When vacancy-ordered double perovskite Cl6Cs2Ti (biaxial ε∥ = +1.6%, (001) plane) is calculated with r2SCAN meta-GGA, the crystallographic density Dx is 3.136 g/cm3, the mean nearest-neighbour (NN) spacing is 2.645 Å, the shortest Cl–X distance (X in the first shell) is 2.350 Å, the maximum first-shell bond length around chlorine is 2.360 Å and the relative change in the (001) interplanar spacing is -1.580 %. In experiments on unstrained Cl6Cs2Ti (Fm-3m), the density is 3.28 g/cm³ (298 K).
We ran DFT (PBEsol) on NbMo3 in Fm-3m and found that its crystallographic density Dx is 10.01 g/cm3, its mean nearest-neighbour (NN) spacing is 2.738 Å, its length of lattice vector a is 6.323 Å, its Mo–neighbour distance averaged over the 8 closest atoms is 2.738 Å and its Nb–neighbour distance averaged over the 8 closest atoms is 2.738 Å.
We ran DFT (PBEsol) on hexagonal CdTe and found that its crystallographic density Dx is 5.821 g/cm3, its mean nearest-neighbour (NN) spacing is 2.811 Å, its length of lattice vector a is 4.585 Å, its lattice parameter c is 7.521 Å and its mean distance d_avg of the 4 nearest atoms from the Cd site is 2.812 Å. As measured, it has a density of 5.9 g/cm³ (wurtzite, 300 K) and a = 4.57, c = 7.47 Å (hexagonal).
We ran DFT (PBEsol) on hexagonal close-packed Li and found that its crystallographic density Dx is 0.574 g/cm3, its mean nearest-neighbour (NN) spacing is 3.026 Å, its length of lattice vector a is 3.026 Å, its lattice parameter c is 5.066 Å and its mean distance d_avg of the 12 nearest atoms from the Li site is 3.052 Å. As measured, it has a density of 0.544 g/cm³ (hcp, 78 K, X-ray diffraction) and a = 3.111 Å (alpha, hcp (Mg type), below 72 K).
When cubic BN (biaxial ε∥ = -2%, (110) plane) is calculated with DFT (PBEsol), the crystallographic density Dx is 3.637 g/cm3, the mean nearest-neighbour (NN) spacing is 1.533 Å, the shortest B–X distance (X in the first shell) is 1.533 Å, the maximum first-shell bond length around boron is 1.555 Å and the relative change in the (110) interplanar spacing is 0.500 %. In the lab, unstrained BN (cubic (c-BN), F-43m) shows a density of 3.49 g/cm³.
We ran DFT (PBEsol) on NaIn in Fd-3m (-1.2% biaxial strain in the (001) plane) and found that its crystallographic density Dx is 4.720 g/cm3, its mean nearest-neighbour (NN) spacing is 3.158 Å, its shortest In–X distance (X in the first shell) is 3.158 Å, its maximum first-shell bond length around indium is 3.158 Å and its relative change in the (001) interplanar spacing is 1.647 %. When unstrained NaIn (B32, Fd-3m) is measured, the density is 4.7 g/cm³.
We ran DFT (PBEsol) on HfTi2N3 in I4/mmm and found that its crystallographic density Dx is 8.633 g/cm3, its mean nearest-neighbour (NN) spacing is 2.087 Å, its length of lattice vector a is 3.060 Å, its lattice parameter c is 12.99 Å and its mean distance d_avg of the 6 nearest atoms from the Ti site is 2.162 Å.
We ran DFT (PBEsol) on ScSe in P6_3/mmc and found that its crystallographic density Dx is 5.180 g/cm3, its mean nearest-neighbour (NN) spacing is 2.713 Å, its length of lattice vector a is 3.721 Å, its lattice parameter c is 6.627 Å and its mean distance d_avg of the 6 nearest atoms from the Se site is 2.713 Å.
When Ga3Pt in Pm-3n is calculated with DFT (PBEsol), the crystallographic density Dx is 10.82 g/cm3, the mean nearest-neighbour (NN) spacing is 2.568 Å, the length of lattice vector a is 4.988 Å and the mean distance d_avg of the 14 nearest atoms from the Ga site is 2.898 Å.
We ran r2SCAN meta-GGA on CaCuN in P6_3/mmc and found that its crystallographic density Dx is 4.917 g/cm3, its mean nearest-neighbour (NN) spacing is 2.285 Å, its length of lattice vector a is 3.567 Å, its lattice parameter c is 7.208 Å and its mean distance d_avg of the 3 nearest atoms from the N site is 2.060 Å.
We ran DFT (PBEsol) on C4MoSi3 in P3m1 and found that its crystallographic density Dx is 4.340 g/cm3, its mean nearest-neighbour (NN) spacing is 1.901 Å, its length of lattice vector a is 3.088 Å, its lattice parameter c is 10.58 Å and its mean distance d_avg of the 4 nearest atoms from the Mo site is 2.032 Å.
When Cu2MoRu in P4/mmm is calculated with DFT (PBEsol), the crystallographic density Dx is 10.41 g/cm3, the mean nearest-neighbour (NN) spacing is 2.555 Å, the length of lattice vector a is 2.555 Å, the lattice parameter c is 7.917 Å and the mean distance d_avg of the 14 nearest atoms from the Cu site is 2.778 Å.
When Ba3PbSe4 in Pm-3m is calculated with DFT (PBEsol), the crystallographic density Dx is 5.768 g/cm3, the mean nearest-neighbour (NN) spacing is 3.228 Å, the length of lattice vector a is 6.457 Å, the Ba–neighbour distance averaged over the 6 closest atoms is 3.228 Å and the Pb–neighbour distance averaged over the 6 closest atoms is 3.228 Å.
We ran DFT (PBEsol) on L21 AlPd2Sc and found that its crystallographic density Dx is 7.542 g/cm3, its mean nearest-neighbour (NN) spacing is 2.731 Å, its length of lattice vector a is 6.306 Å and its mean distance d_avg of the 8 nearest atoms from the Pd site is 2.731 Å.
We ran DFT (PBEsol) on AuGa in P213 and found that its crystallographic density Dx is 12.63 g/cm3, its mean nearest-neighbour (NN) spacing is 2.646 Å, its length of lattice vector a is 5.196 Å and its mean distance d_avg of the 13 nearest atoms from the Au site is 3.027 Å.
When CCaP2 in R-3m is calculated with r2SCAN meta-GGA, the crystallographic density Dx is 1.751 g/cm3, the mean nearest-neighbour (NN) spacing is 1.966 Å, the length of lattice vector a is 4.600 Å, the lattice parameter c is 17.70 Å and the mean distance between the P site and its first-shell neighbors is 1.633 Å.
When HfPtSi in F-43m (biaxial ε∥ = -1.2%, (001) plane) is calculated with DFT (PBEsol), the crystallographic density Dx is 12.24 g/cm3, the mean nearest-neighbour (NN) spacing is 2.607 Å, the shortest Hf–X distance (X in the first shell) is 2.607 Å, the maximum first-shell bond length around hafnium is 2.607 Å and the relative change in the (001) interplanar spacing is 1.403 %.
We ran DFT (PBEsol) on La3Li in Pm-3m and found that its crystallographic density Dx is 5.641 g/cm3, its mean nearest-neighbour (NN) spacing is 3.533 Å, its length of lattice vector a is 4.996 Å, its La–neighbour distance averaged over the 12 closest atoms is 3.533 Å and its Li–neighbour distance averaged over the 12 closest atoms is 3.533 Å.
When Ru4Sc3Zr in Im-3m is calculated with DFT (PBEsol), the crystallographic density Dx is 8.142 g/cm3, the mean nearest-neighbour (NN) spacing is 2.754 Å, the length of lattice vector a is 6.359 Å, the Zr–neighbour distance averaged over the 8 closest atoms is 2.754 Å and the Sc–neighbour distance averaged over the 8 closest atoms is 2.754 Å.
When IrRuTiW in P4mm is calculated with r2SCAN meta-GGA, the crystallographic density Dx is 14.48 g/cm3, the mean nearest-neighbour (NN) spacing is 2.571 Å, the length of lattice vector a is 3.042 Å, the lattice parameter c is 6.505 Å and the mean distance d_avg of the 14 nearest atoms from the Ir site is 2.899 Å.
When CdO4S in I-4 is calculated with DFT (PBEsol), the crystallographic density Dx is 3.249 g/cm3, the mean nearest-neighbour (NN) spacing is 1.601 Å, the length of lattice vector a is 5.289 Å and the mean distance d_avg of the 4 nearest atoms from the Cd site is 2.168 Å. Measurements on CdO4S (orthorhombic, Pmn21) find a density of 4.691 g/cm³.
When La4P3Sb in Pm-3m is calculated with DFT (PBEsol), the crystallographic density Dx is 5.612 g/cm3, the mean nearest-neighbour (NN) spacing is 3.054 Å, the length of lattice vector a is 6.108 Å, the P–neighbour distance averaged over the 6 closest atoms is 3.054 Å and the Sb–neighbour distance averaged over the 6 closest atoms is 3.054 Å.
We ran DFT (PBEsol) on Zr4CN3 in Pm-3m and found that its crystallographic density Dx is 7.236 g/cm3, its mean nearest-neighbour (NN) spacing is 2.291 Å, its length of lattice vector a is 4.581 Å and its mean distance d_avg of the 6 nearest atoms from the Zr site is 2.291 Å.
We ran DFT (PBEsol) on IrPtSi2 in P4/mmm and found that its crystallographic density Dx is 13.53 g/cm3, its mean nearest-neighbour (NN) spacing is 2.602 Å, its length of lattice vector a is 2.894 Å, its lattice parameter c is 6.501 Å and its mean distance d_avg of the 12 nearest atoms from the Si site is 2.707 Å.
When CHfNTa in P4/mmm is calculated with DFT (PBEsol), the crystallographic density Dx is 14.26 g/cm3, the mean nearest-neighbour (NN) spacing is 2.223 Å, the length of lattice vector a is 3.178 Å, the lattice parameter c is 4.446 Å and the mean distance d_avg of the 6 nearest atoms from the Hf site is 2.239 Å.
We ran DFT (PBEsol) on Al3GaP4 in P-43m and found that its crystallographic density Dx is 2.796 g/cm3, its mean nearest-neighbour (NN) spacing is 2.365 Å, its length of lattice vector a is 5.464 Å, its Ga–neighbour distance averaged over the 4 closest atoms is 2.364 Å and its Al–neighbour distance averaged over the 4 closest atoms is 2.366 Å.
When CHfNNb in P4/mmm is calculated with DFT (PBEsol), the crystallographic density Dx is 10.99 g/cm3, the mean nearest-neighbour (NN) spacing is 2.233 Å, the length of lattice vector a is 3.158 Å, the lattice parameter c is 4.507 Å and the mean distance d_avg of the 6 nearest atoms from the Nb site is 2.240 Å.
We ran DFT (PBEsol) on defect chalcopyrite Ga2HgTe4 and found that its crystallographic density Dx is 6.440 g/cm3, its mean nearest-neighbour (NN) spacing is 2.661 Å, its length of lattice vector a is 6.095 Å, its lattice parameter c is 11.80 Å and its mean distance d_avg of the 3 nearest atoms from the Te site is 2.699 Å. Experiment gives it a density of 6.42 g/cm³ (direct experimental density, not x-ray) and a = 6.005 Å (tetragonal defect chalcopyrite type).
We ran DFT (PBEsol) on wurtzite SeZn in P6_3mc and found that its crystallographic density Dx is 5.369 g/cm3, its mean nearest-neighbour (NN) spacing is 2.437 Å, its length of lattice vector a is 3.974 Å, its lattice parameter c is 6.530 Å and its mean distance d_avg of the 4 nearest atoms from the Se site is 2.439 Å. Experimentally, it has a density of 5.266 g/cm³ (wurtzite) and a = 4.003, c = 6.54 Å (wurtzite).
When GaHSnSr in P3m1 is calculated with DFT (PBEsol), the crystallographic density Dx is 5.404 g/cm3, the length of lattice vector a is 4.424 Å, the lattice parameter c is 5.022 Å and the mean distance d_avg of the 3 nearest atoms from the Sn site is 2.660 Å. As measured, it has a = 4.483, c = 5.191 Å (diffraction).
When Ge2SiTa in R-3m is calculated with DFT (PBEsol), the crystallographic density Dx is 8.756 g/cm3, the mean nearest-neighbour (NN) spacing is 2.575 Å, the length of lattice vector a is 3.312 Å, the lattice parameter c is 21.21 Å and the mean distance d_avg of the 6 nearest atoms from the Ge site is 2.605 Å.
When 3R-CuO2Rh is calculated with DFT (PBEsol), the crystallographic density Dx is 7.138 g/cm3, the mean nearest-neighbour (NN) spacing is 1.877 Å, the length of lattice vector a is 3.072 Å, the lattice parameter c is 16.95 Å and the mean distance d_avg of the 6 nearest atoms from the Rh site is 2.037 Å. Measurements on it find a = 3.08, c = 17.09 Å.